Computed values

[DFT (r2SCAN)] ScGe3O6H3 in R3m (remark: doubtful): directional harmonic mean hole mass ⟨1/m_h*⟩⁻¹ = 4.204 m_e
[SCAN+rVV10] SrTaNO2 in Ima2, no. 46, -4.5% biaxial (001) strain at constant perpendicular cell length: calculated E_g^dir = 1.387 eV [measured: unstrained SrTaNO2 (perovskite, I4/mcm): optical gap = 2.1 eV (powder, 298 K, diffuse reflectance onset)]
[PET-OMat-S (machine-learned potential)] intermetallic V4Mo3Cu in P4/mmm, no. 123: C44 = 32.37 GPa, Poisson's ratio (Hill) = 0.379, longitudinal sound velocity v_l (polycrystalline) = 5.669 km/s, polycrystalline transverse sound velocity = 2.503 km/s, Θ_D (elastic) = 347.9 K
[DFT (r2SCAN)] iron gallium nitride Fe6Ga2N in Fm-3m, no. 225 (remark: doubtful: the cell is unstable against strain in DFT): C11 = 102.5 GPa, C12 = 145.2 GPa, C44 = 55.75 GPa
[optB88-vdW+U] intermetallic Mg2LaSmCu4 in P-6m2, no. 187, uniaxial strain ∥ [0001]: -1%: N(E) within ~0.2 eV of E_F = 1.345 states/eV per atom, spin polarization P close to the Fermi level = 56.45 %, maximum spin magnetic moment on a single atom = 5.427 μ_B
[rev-vdW-DF2] tungsten tantalum sulfide WTaS4 in P-6m2, no. 187: B_0 = 58 GPa
[DFT (r2SCAN)] Cs3RbOI2 in Immm, no. 71: electron effective mass m* = 0.37 m_e
[optB88-vdW] WSSe in P3m1, +1.5% biaxial strain in the (0001) plane, other dimensions held: calculated E_g^dir = 0.734 eV [measured: WSSe (alloy, P63/mmc): optical gap = 1.77 eV (1 layer, micro-photoluminescence peak)]
[r2SCAN+rVV10] In4GaB2P7 in Imm2, no. 44 (remark: doubtful: it includes the strain energy of another functional's geometry): heat of formation = -0.17 eV atom⁻¹
[HSE03] intermetallic Sc4Co2NiZn in R-3m, no. 166: cell volume per atom = 16.0 Å³ per atom
[PET-OMat-S (machine-learned potential)] Ni3Sn2Sb in P4/mmm: cell volume per atom = 16.7 Å³ per atom
[DFT (PBEsol)] tin(II) selenide in I4/m, no. 87, biaxially strained by +0.8% in the (001) plane: electron effective mass m* = 0.43 m_e
[DFT (PBEsol)] intermetallic RhPt5Al4 in P4/mmm, no. 123: cell volume per atom = 14.2 Å³ per atom
[DFT (PBEsol)] intermetallic WMoIrCu in Pmm2, no. 25, uniaxial strain ∥ [010]: -1%: N(E) within ~0.2 eV of E_F = 0.671 states/eV per atom, average electron speed at the Fermi level = 4.104 10⁵ m/s, E(ε) − E(0) = 1.996 meV per atom, σ (uniaxial, tension positive) = -4.535 GPa
[TM] LaTiNi2Ge2 in P-3m1: N(E) within ~0.2 eV of E_F = 0.642 states/eV per atom
[DFT (r2SCAN)] intermetallic NaHg in R-3m, no. 166: cell volume per atom = 26.4 Å³ per atom [measured: NaHg (Cmcm): volume = 25.26 Å³/atom (diffraction)]